DFT results

We ran DFT-r2SCAN on ordered Sc1.5Al0.5N (No. 194) and found that its r2SCAN resistivity of a square wire of width 8 nm at 300 K, including any spin-orbit correction is 31.5 μΩ cm, its r2SCAN Drude scattering time τ of electrons at 300 K, including any SOC correction is 10.5 fs, its electrical resistivity due to phonon scattering at 77 K in the Ziman approximation, using r2SCAN with any correction for spin-orbit interaction is 4.61 μΩ cm, its ωp (r2SCAN + SOC correction, if any) is 3.94 eV, its temperature coefficient of the phonon-limited resistivity at 300 K is 0.381 % per K and its r2SCAN electrical resistivity anisotropy ratio (max/min, including any SOC correction) is 11.02. When the (001) surface of Zr2Zn (I4/mmm) is calculated with DFT-r2SCAN, the work function Φ is 4.04 eV. When V4O7F5 (P1) is calculated with Meep, on r2SCAN+U with the gap of HSE06, the ER of the wire-grid polarizer (WGP) at 365 nm is 4.5 dB and the transmission of the wire grid at 365 nm is 83 %. We ran DFT-HSE06 on Nb2BaO6 (No. 55) and found that its ion-clamped dielectric constant is 4.50, its lowest zone-centre optical mode frequency is -23 cm-1 and its maximum phonon frequency ω_max at Γ (with NAC) is 868 cm-1. When ZnLaSbO (No. 129) is calculated with r2SCAN+rVV10, the mass per unit volume is 6.73 g/cm3, the E_compound − E_competing phases is -76 meV atom⁻¹ and the E_coh is 4.85 eV atom⁻¹. When La4GeP2 (No. 63) is calculated with DFT-r2SCAN, the average interband ε2 from 800 to 2500 nm is 12.5, the mean absorption cross section per unit volume of a small sphere in water at wavelengths from 700 to 1350 nm is 6.5 μm² per μm³ and the mean absorption cross section per unit volume of a small sphere in water at wavelengths from 400 to 700 nm is 13.1 μm² per μm³. We ran DFT-r2SCAN on Ni2BaP3 (No. 63) and found that its bulk modulus B0 is 61 GPa. When ULu6O12 (No. 148) is calculated with DD-RSH-CAM with spin-orbit coupling, the calculated energy band gap is 5.05 eV. When Nb5HfC6 (No. 12) is calculated with DFT-r2SCAN, the total magnetic moment per atom is 0.00 μ_B/atom. When Ni5Hf (No. 216) is calculated with DFT-r2SCAN, the mass per unit volume is 10.81 g/cm3, the E_compound − E_competing phases is 19 meV atom⁻¹, the E_coh is 5.25 eV atom⁻¹ and the electronic density of states at the Fermi level N(EF) is 0.71 per eV per atom. When RuSi2 (Cmce) (temperature: 300, mass of: Ru, mass: 55.8) is calculated with Boltzmann equation in r2SCAN, with Ru's mass set to 55.8, the orientation-averaged phonon thermal conductivity at 300 K from the Boltzmann transport equation using r²SCAN and a modified mass for one element is 24.29 W/m·K, the maximum directional κL at 300 K from the r2SCAN phonon Boltzmann transport equation with one element's mass modified is 25.36 W/m·K, the r2SCAN BTE phonon thermal conductivity κph in the direction of poorest heat conduction at 300 K, with one element assigned a different mass is 23.40 W/m·K, the κ_lat anisotropy ratio (max/min) at 300 K from the r2SCAN phonon BTE with mass substitution on a single element is 1.08, the direction-averaged κL at 300 K without isotope scattering (r2SCAN phonon BTE, modified atomic mass for one element) is 25.80 W/m·K and the r²SCAN BTE mode-averaged phonon linewidth normalized by frequency at 300 K with mass substitution on one element is 0.31 %. We ran DFT-r2SCAN on Y2Hf2N3 (C2/m) and found that its total magnetic moment per atom is 0.00 μ_B/atom. When Ni6LiSi4 (No. 187) is calculated with DFT-r2SCAN, the electrical resistivity at 300 K is 26.1 μΩ cm. We ran DFT-r2SCAN on a (100) slab of Rh7Mg4As6 (No. 229) and found that its surface energy is 1.42 J/m2. When a (31-1) slab of In5Li2 (No. 12) is calculated with DFT-r2SCAN, the work function Φ is 3.90 eV. We ran DFT-r2SCAN on CoLa2Sb4 (No. 115) and found that its largest local moment is 1.67 μB, its volume magnetization μ0M is 0.00 T, its magnitude of the spin polarization at the Fermi level is 0.00 % and its lowest energy among non-FM spin configurations, referenced to FM is -34 meV per magnetic atom. When Rb2AgLuF6 (I4/m) is calculated with DD-RSH-CAM with spin-orbit coupling, the calculated energy band gap is 8.84 eV. When Ta2S (No. 12) is calculated with DFT-r2SCAN, the width of the hyperbolic energy window is 0.00 eV, the chroma in the L*a*b* color space is 3, the lightness L* is 77.2, the a* (CIE 1976 L*a*b*) is 1, the yellowness (b*) is 3 and the lowest of the three principal plasma energies is 2.39 eV. We ran Boltzmann equation in r2SCAN+U on murdochite-type MnNi6O8 (No. 225) (temperature: 300) (remark: without scattering by spins) and found that its average κ_lat (r2SCAN+U, 300 K) is 16.63 W/m·K, its minimum over directions of the lattice thermal conductivity κl at 300 K from Boltzmann transport using r2SCAN with a Hubbard U correction is 16.63 W/m·K and its κL,max/κL,min at 300 K from the r²SCAN+U phonon BTE is 1.00. Experiment gives MoCaO4 (I41/a) a bulk modulus of 82 GPa (high-pressure X-ray diffraction). When scheelite-type MoCaO4 (No. 88) is calculated with r2SCAN+rVV10, the bulk modulus B0 is 90 GPa. We ran Boltzmann equation in the hybrid HSE06 on SnCd2SiN4 (No. 31) and found that its proportion of lattice thermal conductivity due to interband phonon tunnelling at 300 K (Boltzmann transport, HSE06) is 0.51 %, its highest-to-lowest directional ratio of lattice thermal conductivity κl at 300 K obtained by solving the BTE with HSE06 is 1.28, its lattice thermal conductivity along the least conductive direction at 300 K (BTE, HSE06) is 19.49 W/m·K, its HSE06 mean relative line width of the phonon modes at 300 K from the Peierls-Boltzmann equation is 0.63 % and its average lattice thermal conductivity at 300 K (HSE06) is 22.6 W/m·K. We ran DFT-r2SCAN on ferrous pseudobrookite (Ti2FeO5) and found that its mass per unit volume is 4.20 g/cm3, its E_compound − E_competing phases is 17 meV atom⁻¹ and its E_coh is 6.37 eV atom⁻¹. We ran DD-r2SCANH with spin-orbit coupling on ordered Mg0.25Zn0.75Se (No. 121) and found that its lowest direct band-to-band transition energy minus band gap in DD-r2SCANH is 0.00 eV. We ran r2SCAN, harmonic on Ti4GeN3 (No. 194) (element: Ge) and found that its lowest zone-center optical phonon frequency from r2SCAN (imaginary modes shown as negative) is 69 cm-1, its frequency of the top phonon branch at Γ at the r2SCAN level, ignoring LO-TO splitting is 576 cm-1, its ω_min at cell-doubling q-points (r2SCAN, negative if imaginary) is 38 cm-1, its phonon ω_min (r2SCAN, negative if imaginary, else 0) is 0 cm-1, its r²SCAN maximum phonon frequency ω_max is 594 cm-1 and its average phonon frequency (r2SCAN) is 352 cm-1. We ran Boltzmann equation in r2SCAN on La2Ba2O5 (No. 64) and found that its fraction of the phonon thermal conductivity carried by interband tunneling at 300 K (r2SCAN BTE) is 29.37 %, its κph anisotropy ratio (max/min, 300 K, r2SCAN-BTE) is 1.27, its 300 K lattice thermal conductivity (LTC) in the lowest-κ direction from r2SCAN Boltzmann transport calculations is 1.53 W/m·K, its r2SCAN BTE mode-averaged phonon linewidth normalized by frequency at 300 K is 5.68 % and its lattice thermal conductivity (κxx + κyy + κzz)/3 at 300 K in r2SCAN is 1.76 W/m·K. We ran DFT-r2SCAN on Ca5YO6 (C2/m) and found that its formation energy from the elements is -3.17 eV atom⁻¹. When BaCr3P4O14 (No. 14) is calculated with r2SCAN+U, the volume per atom is 12.9 Å³ per atom. We ran r2SCAN, for the best-conducting or the mean polarisation on L21 AlTiCu2 and found that its interband onset energy (interband ε₂ = 1, best-conducting or average polarisation) is 0.33 eV. We ran DFT-r2SCAN on Ta2Ge (No. 140) and found that its total magnetic moment per atom is 0.00 μ_B/atom. When LuMgAg (P-62m) is calculated with Ziman's formula (on r2SCAN's electron-phonon coupling, with PBEsol's spin-orbit correction), the r2SCAN phonon-limited temperature coefficient of resistivity α at 300 K with any correction for spin-orbit coupling is 0.347 % per K. We ran an independent-particle absorption spectrum (r2SCAN, shifted to HSE06's gap) on InSe2 (C2/m) and found that its calculated energy of the absorption threshold above the fundamental gap is 0.82 eV, its birefringence at 589 nm is 0.418 and its refractive index at a wavelength of 589 nm is 3.62. We ran DD-r2SCANH with spin-orbit coupling on Zn2GeSe4 (I-42m) and found that its lowest direct band-to-band transition energy minus band gap in DD-r2SCANH is 0.00 eV.